Measurements on C22F14 (C2/m) at ambient pressure find a volume of 12.50 Å³/atom (diffraction). According to LDA, C<sub>22</sub>F<sub>14</sub> (tetradecafluoropentacene) (space group C2/m) (2 GPa) has an atomic volume of 10.2 Å³ per atom.